{"formula": "Cd5SeTe4", "sg": "I-4", "case": "+4.5% shear strain between [110] and [001]", "measured": "unstrained Cd5SeTe4 (alloy, F-43m): band gap 1.43 eV (photoluminescence)", "xc": "r2SCAN meta-GGA", "calculated band gap [eV]": 0.98}